DFT results

LaPdIn2Si (I4mm) by PBEsol -> volume 21.8 Å³/atom
cubic Hf3N4, biaxially strained by -3% in the (110) plane by GW (G0W0 from PBEsol) -> theoretical smallest direct gap 1.625 eV; vs measured: unstrained Hf3N4 (cubic Th3P4 type, I-43d): band gap 1.8 eV (nearly direct; spectroscopy combined with theory, soft X-ray spectroscopy)
BeSe2 (Pa-3), at 2 GPa by HSE06 -> theoretical band gap 1.56 eV
ZrTiGe (P-62m) by PET-MAD-S 1.6 (machine-learned potential) -> volume 18.7 Å³/atom
Mg3Hg4Se2Te5 (R3m), -1.6% uniaxial strain along [0001] by PBEsol -> volume 31.8 Å³/atom
MgBeSnPbP4 (Ama2) by PBEsol -> energy of formation -0.10 eV/atom
YNi2Zn (Pmma), +1.2% [100]/[001] shear strain by LDA -> density of states within about 0.2 eV of the Fermi level 0.706 states/eV per atom
Pt5Ga3 (Pbam) by PBEsol -> volume 14.7 Å³/atom; vs measured: Pt5Ga3 (Cmmm): volume 14.74 Å³/atom (diffraction)
Y2ScBiS6 (C2/m) by PBEsol -> theoretical smallest direct gap 0.731 eV
TaW4MoC6 (P3m1) by PET-MAD-S 1.6 (machine-learned potential) (remark: without LO-TO splitting) -> top optical phonon 674 cm-1
Li4Sr4Bi3Sb (I4mm) by r2SCAN -> hole mass (harmonic mean over directions) 0.236 m_e
Fe4NiAl5 (P4/mmm) by EAM (force field) (remark: without LO-TO splitting) -> top optical phonon 281 cm-1
Zr4GaSiC2 (P-6m2), +1.2% biaxial strain in the (10-10) plane by r2SCAN -> density of states within about 0.2 eV of the Fermi level 0.349 states/eV per atom, energy relative to the unstrained cell 4.327 meV/atom, mean in-plane stress, positive in tension 3.443 GPa
Mg3Cu4In (I4/mmm) by r2SCAN+SOC -> volume 15.4 Å³/atom
K2ZrF6 (P-62m), on the lattice of K2UF6 by r2SCAN -> bulk modulus 32 GPa
CoIn6 (P4/mmm), uniaxial strain ε = +2% along [100] by BEEF-vdW -> density of states within about 0.2 eV of the Fermi level 0.625 states/eV per atom
GaAl3BN5 (Cm) by HSE06 -> volume 9.6 Å³/atom
SnSi5N8 (F-43m) by PBEsol -> mean electron mass 0.47 m_e
ScIn3AlN5 (Imm2) by r2SCAN -> bulk modulus 153 GPa
Sr2Mg2SiGe (Pmc21) by HSE06 -> theoretical band gap 0.38 eV
Mo16AgAu (C2/m), +1.6% uniaxial strain along [100], other dimensions held by r2SCAN -> mean distance to the nearest neighbour 2.674 Å, shortest distance from Ag to its first shell of neighbours 2.838 Å, longest distance from Ag to its first shell of neighbours 3.238 Å
C8H6N2S6 (P21/c), pressurized to 2 GPa by rVV10 -> volume 12.1 Å³/atom; vs measured: C8H6N2S6 (P21/c) at ambient pressure: volume 13.60 Å³/atom (150 K, diffraction)
CoPt4 (I4/mmm) by PBEsol -> theoretical band gap 0.00 eV
CS2 (P42/mnm) by HSE06+D3 -> theoretical smallest direct gap 4.068 eV
NbW2Ge2Si4 (Fmm2), uniaxial strain ε = -2.25% along [010] by r2SCAN -> volume 14.1 Å³/atom
La3RuGa (Fmmm), +4.5% [001]/[100] shear strain by r2SCAN -> mean distance to the nearest neighbour 2.874 Å, shortest distance from Ru to its first shell of neighbours 2.940 Å, longest distance from Ru to its first shell of neighbours 3.379 Å
Al4SnGeTe2 (I-4), under uniaxial strain of +2.4% in the [110] direction, other dimensions fixed by HSE06 -> theoretical smallest direct gap 1.383 eV, hole mass (harmonic mean over directions) 0.218 m_e, energy relative to the unstrained cell 4.712 meV/atom, uniaxial stress, positive in tension 2.139 GPa
Ca2Co3NiSi4 (C222) by PBEsol -> density 4.881 g/cm³, mean distance to the nearest neighbour 2.396 Å, lattice constant a 5.446 Å, lattice constant b 9.816 Å, lattice constant c 5.448 Å, mean distance from the Ca site to its 16 nearest neighbours 3.064 Å
MgAs2O6 (P-421m) by B1WC -> theoretical band gap 1.75 eV
BaGeV2O8 (P-3m1) by CHGNet 0.3.0 (machine-learned potential) -> volume 16.0 Å³/atom
NbMn3Te4 (P-43m) by PBEsol -> volume 27.1 Å³/atom
WMnFeGa (F-43m) by AM05 -> density of states within about 0.2 eV of the Fermi level 0.161 states/eV per atom, mean Fermi velocity 3.119 10⁵ m/s